compound	symmetry	case	functional	result	experimental value
beta-Co2SiO4	-	-	HSE06	energy of formation -2.09 eV/atom	Co2SiO4 (olivine, Pnma): formation enthalpy = -1406.7 kJ/mol (298.15 K)
orthorhombic Ti3ZnB4	Pmmm	-	r2SCAN	density 5.17 g/cm³; energy above competing phases 14 meV/atom; cohesive energy 5.93 eV/atom; states at Fermi level 0.18 per eV per atom	-
monoclinic Ag2In2GeSe6	Cc	-	r2SCAN+rVV10	volume 26.1 Å³/atom	volume = 25.76 Å³/atom (diffraction)
orthorhombic Nb36CrSi23	Pmm2	-	r2SCAN	largest atomic moment 2.37 μB; magnetisation 0.03 T; size of the spin polarisation at Fermi level 4 %; lead of parallel spins over the best other order 7 meV per magnetic atom	-
(111)-oriented cubic ScNi surface	Pm-3m	no spin	r2SCAN+rVV10	surface energy 1.87 J/m2	-
V4AlGeC2	P-6m2	-	PBEsol	volume 11.6 Å³/atom	-
triclinic LuSc7Cr8Te8O48	P-1	-	r2SCAN+U	volume 11.3 Å³/atom	-
Y2PdGe	Fm-3m	-	r2SCAN+rVV10	bulk modulus 91 GPa	-